DFT results

GaS (gallium monosulfide) [R-3m, rhombohedral]
functional: r2SCAN+rVV10
average volume per atom: 21.7 Å^3/atom
measured: GaS (P63/mmc): volume 21.57 Å³/atom (diffraction)

Ru2RhNiAl4 [Pmm2, orthorhombic], -3% uniaxial strain along [100]
functional: HSE06
theoretical band gap: 0.00 eV

AuCd-type NbPt
functional: PET-OMat-S (machine-learned potential)
average volume per atom: 16.6 Å^3/atom

NiAsS4 [C2/m, monoclinic]
functional: LDA
remark: without LO-TO splitting
highest-frequency Γ mode without LO–TO splitting: 369 1/cm

Cd2Hg2S3Se [Amm2, orthorhombic]
functional: GGA-PBEsol
remark: without LO-TO splitting
highest-frequency Γ mode without LO–TO splitting: 285 1/cm

K2CaPbO4 [P2/m]
functional: HSE06
average nearest-neighbor distance at the 6-coordinate Ca site: 2.370 angstrom

zinc blende Si0.5Ge0.5 [F-43m, cubic], +1.2% biaxial strain in the (111) plane
functional: r²SCAN
theoretical minimum vertical band gap: 1.794 eV

TaPd2 [I4/mmm, tetragonal]
functional: PET-OMAD-S (machine-learned potential)
average volume per atom: 15.5 Å^3/atom
measured: TaPd2 (Immm): volume 15.36 Å³/atom (diffraction)

Ga2Al3Se8 [C2/m, monoclinic]
functional: r²SCAN
lowest optical phonon frequency at Γ (imaginary shown as negative): 69.64 1/cm

Mo2PtPd3 [Pmm2, orthorhombic]
functional: HSE06
E_form: -0.20 eV atom⁻¹

B3PAsSb [P3m1]
functional: N12
elastic constant C13: 40.34 GPa
elastic constant C33: 335.7 GPa
elastic constant C44: 108.1 GPa
Poisson's ratio (Voigt–Reuss–Hill average): 0.155
Vickers hardness H_V from an empirical formula: 17.99 GPa
polycrystalline longitudinal sound velocity: 7.555 km/s

InGa5AlP7 [R3m, rhombohedral]
functional: r²SCAN
lowest optical phonon frequency at Γ (imaginary shown as negative): 42.52 1/cm
direction-averaged lattice contribution to the thermal conductivity at 300 K: 39.43 W/m·K
lattice thermal conductivity κ_⊥ (normal to c) at 300 K: 47.04 W/m·K
lattice thermal conductivity κ_L along c at 300 K: 24.22 W/m·K
isotropic average of the lattice thermal conductivity tensor at 300 K in the absence of isotopic disorder: 41.05 W/m·K

Ca2In2O5 [I-42m, tetragonal]
functional: HSE06
average electron effective mass: 0.34 m_0

Ba6Sn2PbGe3 [C2, monoclinic]
functional: HSE06
E_form: -0.69 eV atom⁻¹

Al2AsSbO8 [Cmmm, orthorhombic]
functional: GGA-PBEsol
S-wave velocity of the polycrystalline material: 4.976 km/s
θ_D^el: 771.6 K

WMoSi3C5 [R3m, rhombohedral]
functional: PET-OMat-S (machine-learned potential)
incompressibility: 212 GPa